PET-OMat-S (machine-learned potential) gives NbO4W (P-421m) (remark: doubtful: it relaxed to a cell whose proportions differ from the given one's by over 8%) an average volume per atom of 12.6 Å³ per atom.
rigid-ion Morse (force field) predicts that GeO4Si (I41md) (-1% [110] uniaxial strain) has an average volume per atom of 8.9 Å³ per atom.
LDA gives AsGa4Sb3 (P-43m) (-1% [001] uniaxial strain) a DOS near EF (about ±0.2 eV) of 0.021 states/eV per atom, an E_strained − E_unstrained of 0.530 meV atom⁻¹ and a σ_uniaxial (tensile > 0) of -0.648 GPa.
optB88-vdW predicts that GaO3Sc (C2/m) (remark: doubtful) has a hole effective mass (harmonic mean over directions) of 2.071 m_0.
PBEsol gives calcium nitride chloride (R-3m) (-1% [0001] uniaxial strain) an average volume per atom of 18.3 Å³ per atom.
PET-MAD-S 1.6+D3(BJ) (machine-learned potential) predicts that O6Si2Ti (C222) ((100)-plane biaxial strain: -1.2%) has an E_strained − E_unstrained of 2.117 meV atom⁻¹ and an average in-plane stress (tensile positive) of -1.780 GPa.
r2SCAN predicts that B2 CoAl (Pm-3m) has an average volume per atom of 11.2 Å³ per atom.
PW91 gives CoOPtSe (R3m) an average volume per atom of 14.3 Å³ per atom.
PBE predicts that δ-molybdenum mononitride (P63mc) has an average volume per atom of 10.1 Å³ per atom. Experimentally, it has a volume of 10.01 Å³/atom (diffraction).
PBE gives Ge6Si5Sn (P3m1) (remark: doubtful: it includes the strain energy of another functional's geometry) a formation energy of 0.10 eV/atom.
PBE+U gives CrCsF6Na (Imma) a highest spin moment of any atom of 2.050 μ_B.
revPBE+D3 gives GaInPSb (R3m) (remark: doubtful: the gap is so narrow that the bands may be crossed or inverted) a theoretical direct gap Eg,dir of 0.041 eV.